At the LAK level, triclinic C26H10F2N4S2 (P-1, No. 2) (at 1 GPa) shows a calculated band gap Eg of 0.5 eV. At the GGA-PBEsol level, Hf6TiMnPd4 (I4mm) (+3% shear strain between [110] and [001]) (remark: not the ground state) shows a calculated band gap Eg of 0.0 eV. According to B1WC, CaRhO6Br (P312) (-1.2% biaxial strain in the (0001) plane) has a calculated band gap Eg of 2.5 eV. At the r²SCAN level, SrCaLa2Ag2Se6 (Pm) shows a calculated band gap Eg of 1.5 eV. At the TASK level, rhombohedral BaSrSbBr (R3m, No. 160) (on the lattice of BaSrSbI) shows a calculated band gap Eg of 2.5 eV. At the MS2 level, trigonal BaSrHg2P2 (P-3m1, No. 164) shows a calculated band gap Eg of 0.0 eV. At the HSE level, Sc4AuAg2Cd (R-3m) (+1% uniaxial strain along [0001]) shows a calculated band gap Eg of 0.0 eV. At the DFT-LDA level, tetragonal FeCo4Zn2Sn (P4/mmm, No. 123) shows a calculated band gap Eg of 0.0 eV. According to MS0, tetragonal Hg2GeTe4 (I-42m, No. 121) has a calculated band gap Eg of 0.6 eV. As measured, Hg2GeTe4 (I-4) has a band gap of 0.4 eV (polycrystal, Goldsmid-Sharp estimate from the measured Seebeck maximum). According to r²SCAN+rVV10, monoclinic GeBiSbTe4 (P2_1/m, No. 11) has a calculated band gap Eg of 0.6 eV. Experiment gives GeBiSbTe4 (trigonal, R-3m) a band gap of 0.2 eV. At the evGW@r²SCAN level, monoclinic C4H4O2 (P2_1, No. 4) (+3% biaxial strain in the (001) plane, other dimensions held) shows a calculated band gap Eg of 8.2 eV. According to HSE, rhombohedral Y2ScAlO6 (R-3, No. 148) has a calculated band gap Eg of 6.0 eV.